First-principles data

formula & space group & case & theory & remark & result & measured \\
\hline
Ti2H3Br3 & Amm2 & - & PBEsol+DMFT & - & largest lasting moment of a d shell in the paramagnet 0.451 μB; largest instantaneous moment of a d shell 1.510 μB; mass enhancement of the quasiparticles 1.584 & - \\
HfZrSi$_2$O$_8$ & P$\bar{4}$2m & - & HSE06 & - & calculated band gap 4.14 eV & - \\
Pb5Ge3O8 & I4mm & - & SevenNet-l3i5 (machine-learned potential) & - & volume 19.4 Å³ per atom & - \\
MgIn2SiN4 & I-42m & +1.6% biaxial strain in the (001) plane & PBEsol & - & electron effective mass 0.18 electron masses & - \\
Al$_2$S$_3$ & Pna2$_1$ & - & DD-r2SCANH & - & calculated band gap 3.15 eV & Al2S3 (P61): band gap = 4.1 eV \\
PbHg$_3$Te$_4$ & Amm2 & Amm2 order & PET-MAD-S 1.6 (machine-learned potential) & - & volume 38.2 Å³ per atom & - \\
Ti$_3$NbSe$_8$ & P$\bar{6}$m2 & - & r2SCAN+D3(BJ) & - & formation energy -1.13 eV per atom & - \\
Ta$_3$W$_3$Cr$_2$ & Immm & - & MACE-MPA-0 (machine-learned potential) & without LO-TO splitting & highest zone-center phonon 279 cm⁻¹ & - \\
NaC9H7O7 & P-1 & -0.5% uniaxial strain along [001] & DD-r2SCANH & - & calculated smallest direct gap 6.313 eV & - \\
CoPd$_3$ & I4/mmm & - & HSE06 & - & calculated band gap 0.00 eV & - \\
Na$_2$PbI$_4$ & Imma & - & BEEF-vdW & - & hole mass (harmonic mean over directions) 1.843 m_e & - \\
Cs$_2$AgAuCl$_6$ & I4/mmm & +2.4% uniaxial strain along [001] & PET-OMat-S (machine-learned potential) & - & volume 32.8 Å³ per atom & unstrained Cs2AgAuCl6 (I4/mmm): volume = 29.98 Å³/atom (diffraction) \\
Ti4VGe3 & I4/mcm & - & PET-OMAD-S (machine-learned potential) & - & formation energy -0.71 eV per atom & - \\
CaNi2As2 & P4/nmm & - & PBEsol & - & volume 15.9 Å³ per atom & - \\
CoCu3 & Cmcm & spins up-down-up-down & PBEsol & - & magnetic moment 0.00 μB per atom & - \\
Sr$_2$LaTaO$_6$ & C2/m & -3% biaxial strain in the (001) plane, other dimensions held & HSE06 & - & calculated smallest direct gap 5.481 eV; energy relative to the unstrained cell 26.74 meV/atom; mean in-plane stress, positive in tension -9.631 GPa & - \\